Calculated properties

Within PBEsol, HfRhPdZn (I-4m2) is found to have a volume of 15.3 Å³/atom. Within PBEsol, Ca3Ag3BiP2 (P-6) is found to have a volume of 21.2 Å³/atom. Within PET-OMAD-S+D3(BJ) (machine-learned potential), RbCdCl2Br (P4/mmm) is found to have a volume of 28.3 Å³/atom. Bi2TeSe2 (C2/m) was studied in rev-vdW-DF2, where its volume equals 31.0 Å³/atom. In the lab, Bi2TeSe2 (R-3m) shows a volume of 29.43 Å³/atom (diffraction). TiAu8 (I4/mmm) was studied in PBEsol, where its volume equals 16.8 Å³/atom. Au3Sn (Pmmn) was studied in HISS, where its volume equals 18.9 Å³/atom. Nb3Ga4 (Immm) was studied in HSE06, where its volume equals 16.3 Å³/atom. Pb4SSe2Te (C2/m) (under biaxial strain of -0.75% in the (001) plane) was studied in r2SCAN, where its volume equals 29.7 Å³/atom.